- ZnAl2Se4 (space group I-4): DFT (LDA) volume 23 Å³ per atom [measured: volume = 23.58 Å³/atom (diffraction)]
- GeSiC2 (space group P-4m2): DFT (r2SCAN) volume 11 Å³ per atom
- MoSi2C3 (space group P3m1): r²SCAN+SOC volume 11 Å³ per atom
- WGeSi (space group Fdd2): PET-OMat-S (machine-learned potential) volume 15 Å³ per atom
- full-Heusler HfRh2In: DFT (LDA) volume 16 Å³ per atom
- ZnSe: DFT-PBEsol volume 22 Å³ per atom [measured: volume = 22.55 Å³/atom (diffraction)]
- rutile SnO2 (space group P4_2/mnm), P = 4 GPa: rigid-ion Morse (force field) volume 12 Å³ per atom [measured: SnO2 (P42/mnm) at ambient pressure: volume = 11.92 Å³/atom (diffraction)]
- K2PdC2 (space group P-3m1): DFT-PBEsol volume 23 Å³ per atom
- AlGa2P2As (space group I-4m2): DFT-PBEsol volume 21 Å³ per atom
- sphalerite (ZnS), P = 7.5 GPa: Stillinger-Weber (force field) volume 19 Å³ per atom [measured: ZnS (F-43m) at ambient pressure: volume = 19.78 Å³/atom (diffraction)]
- body-centered cubic Rb: SevenNet-0 (machine-learned potential) volume 102 Å³ per atom [measured: volume = 87.10 Å³/atom (5 K, diffraction)]
- W2Al3 (space group I4/mmm): DFT (LDA) volume 15 Å³ per atom